Simulation summary

ZnCdTe$_{2}$ [Pmc2$_{1}$] was studied in PBEsol, where its volume equals 31 Å³ per atom.
Substitutional Sb on the Ge site (Sb$_{\mathrm{Ge}}$) (site 2 of 2) in Pt$_{2}$Ge [P31m] (1 of 9 replaced) was studied in PBE, where its density of states within about 0.4 eV of the Fermi level equals 0.195 states/eV per atom.
PtSn4-type IrSn$_{4}$(110) surface (8.5 Å thin film) was studied in r2SCAN (remark: doubtful), where its density of states within about 0.2 eV of the Fermi level equals 0.435 states/eV per atom.
A nanosheet of BiSbSe$_{2}$Te was studied in r2SCAN, where its ionization potential equals 5.8 eV.
FeB-type titanium monosilicide(010) surface (9.1 Å thin film) was studied in LDA, where its calculated band gap equals 0.0 eV. In the lab, bulk TiSi (Pnma) shows a band gap of 0 eV (metallic, no gap).
Within PET-OMat-S (machine-learned potential), a neutral S vacancy in Pb2SSe [R-3m] (28-atom cell, from the pure elements) is found to have a formation energy of 2.1 eV.
Within PBEsol, cristobalite-type germanium oxide(001) surface [P4$_{1}$2$_{1}$2] (9.1 Å thin film) is found to have a calculated band gap of 2.1 eV. Experiment gives bulk GeO2 (rutile, P42/mnm) an optical gap of 5.35 eV (direct-allowed transition).
The (100) surface of TiNbO4 [I-4m2] (7.8 Å film) was studied in LDA, where its work function equals 4.2 eV.
C14 Be$_{2}$Fe(10-10) surface [P6$_{3}$/mmc] (10.8 Å thin film) was studied in PBEsol, where its density of states within about 0.2 eV of the Fermi level equals 0.438 states/eV per atom, its spin polarisation near the Fermi level equals -11.09 % and its largest spin moment on one atom equals 2.303 μB.
Within PET-OMAD-S (machine-learned potential), antifluorite dicalcium silicide is found to have a formation energy of -0.5 eV per atom. In the lab, Ca2Si (Pnma) shows a formation enthalpy of -168 kJ/mol (powder, 298 K, Knudsen effusion mass spectrometry and microbalance).
AlBN$_{2}$ [Pm] was studied in HSE06@PBE, where its calculated widest gap near the Fermi level equals 2.694 eV and its calculated gap between filled and empty levels equals 2.694 eV.
Substitutional Cl on the O site (Cl$_{\mathrm{O}}$) (site 4 of 4) in Re$_{3}$MoO$_{12}$ [P4/mmm] (1 of 24 replaced) was studied in WC (remark: doubtful: it includes the strain energy of another functional's geometry), where its substitution energy equals 2.4 eV.